At the DFT-PBEsol level, YAlN2 (space group P4/mmm) shows a mean atomic volume of 12 A^3/atom.
According to DFT-PBE, ZrGeO₄ (zirconium germanate) (space group Cmmm, orthorhombic) has a mean atomic volume of 11 A^3/atom. Experiment gives ZrGeO4 (I41/a) a volume of 10.41 Å³/atom (diffraction).
According to PET-OMat-S (machine-learned potential), hcp Al (space group P63/mmc) (-0.5% biaxial strain in the (0001) plane) has a mean atomic volume of 16 A^3/atom. When unstrained Al (Fm-3m) is measured, the volume is 16.60 Å³/atom (diffraction).
According to MACE-MPA-0+D3(BJ) (machine-learned potential), Al₂TaNbO₈ (space group Cm, monoclinic) (under biaxial strain of +1.5% in the (001) plane) has a mean atomic volume of 12 A^3/atom.
At the DFT-PBEsol level, Nb₄CN₃ (space group Pmm2, orthorhombic) shows a mean atomic volume of 11 A^3/atom.
According to DFT-PBEsol, Co2Pd (space group P-3m1) (-1% biaxial strain in the (0001) plane) has a mean atomic volume of 12 A^3/atom.
At the DFT-r2SCAN level, HgZnSe2 (space group P3m1) (P3m1 order with 12% unlike pairs) shows a mean atomic volume of 26 A^3/atom.
At the PBE+D3(BJ) level, LaOBiSe₂ (space group P4/nmm, tetragonal) shows a mean atomic volume of 25 A^3/atom.
According to DFT-PBEsol, Si₂GeSn (space group Cm, monoclinic) (under biaxial strain of -0.5% in the (001) plane) has a mean atomic volume of 24 A^3/atom.
At the DFT-PBE level, Ba₂CdGeO₅ (space group Pmm2, orthorhombic) shows a mean atomic volume of 17 A^3/atom.
At the PET-MAD-S 1.6 (machine-learned potential) level, Li₂CdSnS₄ (space group Pmn2₁, orthorhombic) (under biaxial strain of +1.2% in the (001) plane) shows a mean atomic volume of 23 A^3/atom. In experiments on unstrained Li2CdSnS4 (Pmn21), the volume is 22.48 Å³/atom (296 K, diffraction).
According to LAK, ScSi2NbO8 (space group I-4m2) has a mean atomic volume of 11 A^3/atom.
At the MEAM (force field) level, PdNi2 (space group P63/mmc) (at 7.5 GPa) shows a mean atomic volume of 12 A^3/atom.
At the DFT-PBE level, CdPdO₂ (space group Pmna, orthorhombic) shows a mean atomic volume of 15 A^3/atom.
According to DFT-PBEsol, Zn₃TlPAs₂ (space group P6̄m2, hexagonal) has a mean atomic volume of 21 A^3/atom.
According to SevenNet-0+D3(BJ) (machine-learned potential), CsLiBi2O6 (space group R32) has a mean atomic volume of 15 A^3/atom.